Calculated properties

Crystal	Theory	Volume per atom [A^3/atom]	expt.
C15 ZrZn2	PBE+D3	16	volume 16.86 Å³/atom (diffraction)
Heusler Co2FeSi	r²SCAN+D4	11	-